DFT results

With HSE06@PBE, we obtain for the (010) ordered Ga0.4Al0.6P0.4As0.6 surface in Cm (7.9 Å thick film) a calculated E_g^dir of 2.174 eV.

Calculations on Os1 Sb1 Se1 in P2_1/c with HSEsol yield a calculated E_g^dir of 2.000 eV.

With DFT-r2SCAN, we obtain for the (100) B1 Ge1 Li1 O4 surface in I-4 (9.0 Å thick film) a calculated E_g^dir of 4.172 eV.

When bulk MoSe2 (P63/mmc) is measured, the smallest direct gap is 1.47 eV (single crystal, optical absorption). Calculations on a sheet of 3R-MoSe2 in R3m (2 layers) with PBE+D3(BJ) yield a calculated E_g^dir of 1.482 eV.

Calculations on H1 K1 S1 in P2_1/m with DFT-PBE yield a calculated E_g^dir of 3.351 eV.

Calculations on ordered AlP0.4As0.6 in R3m with DFT-HSE06 yield a calculated E_g^dir of 2.834 eV.

With HSE06@PBE, we obtain for a film, in (100) orientation, of F1 P1 Sr1 Zn1 (roughly 8 angstroms thick) a calculated E_g^dir of 2.003 eV.

Experiment gives bulk O2 Si1 (P42/mnm) an optical gap of 8.75 eV (single crystal, 290 K, optical absorption threshold). With HSE06@PBE, we obtain for the (100) O2 Si1 surface in P2_1 (13.1 Å thick film) a calculated E_g^dir of 3.574 eV.

Experiment gives CdTiO3 (R-3) a band gap of 3.98 eV (film, 125.07 nm, UV-Vis transmission). With DFT-r2SCAN, we obtain for ilmenite CdTiO3 a calculated E_g^dir of 3.568 eV.

Calculations on the (001) CaC2-type BaO2 surface (13.7 Å thick film) with HSE06@PBE yield a calculated E_g^dir of 3.994 eV.

With r2SCAN+rVV10, we obtain for a (110)-oriented surface of chromatite (CaCrO4) (13.0 Å thick film) (remark: doubtful) a calculated E_g^dir of 2.488 eV.

Measurements on bulk Sn3N4 (γ, spinel, Fd-3m) find a band gap of 1.55 eV. With DFT-HSE06, we obtain for the (0001) β-Sn3N4 surface (3.5 Å thick film) a calculated E_g^dir of 2.338 eV.